S₂Sn₅Te₃ (Cm) | r²SCAN | theoretical minimum direct band gap: 0.329 eV
phosphorus(V) fluoride (P6₃/mmc), at 0.5 GPa | TASK | theoretical minimum direct band gap: 10.74 eV
Mg3Cd2Se5 (I-4m2) | PBEsol+D3 | theoretical minimum direct band gap: 1.665 eV
germanium carbide (R-3m), biaxially strained by -1.5% in the (0001) plane | HSE06 | theoretical minimum direct band gap: 3.058 eV
ferroelectric LN (R3c) | GW (G0W0 from HSE06) | theoretical minimum direct band gap: 5.645 eV; vs observed: smallest direct gap 3.8 eV (single crystal, optical absorption)
CdMgS₄Zn₂ (R3m), -1.2% [11-20] uniaxial strain | B1WC | theoretical minimum direct band gap: 2.633 eV
Cu2GeO2 (C2/c) | WC | theoretical minimum direct band gap: 1.575 eV
La₂NbSe₈Ta (C2), lattice parameters set to Lu₂TaNbSe₈ values | HSE06 | theoretical minimum direct band gap: 0.526 eV
lithium hexafluorohafnate (P-31m) | LAK | theoretical minimum direct band gap: 8.471 eV
CdS₄Zn₃ (P-4m2) | HSE06 | theoretical minimum direct band gap: 2.899 eV; vs observed: Cd0.25Zn0.75S (alloy, P63mc): band gap 3.2 eV (film, optical absorption)
Br₆IrLiRb₂ (P-3m1) | HSE06 | theoretical minimum direct band gap: 3.067 eV
Mg2CdZnO4 (R3m) | sX-LDA | theoretical minimum direct band gap: 3.108 eV
Cd₅Hg₃S₈ (P3m1) | HSE06 | theoretical minimum direct band gap: 1.249 eV
S₂SeTeZn₄ (Pm) | DD-RSH-CAM | theoretical minimum direct band gap: 2.407 eV
BBe₂F₂FrO₃ (R32) | r²SCAN | theoretical minimum direct band gap: 6.198 eV
InLiP (P-3m1) | HSE06 | theoretical minimum direct band gap: 1.287 eV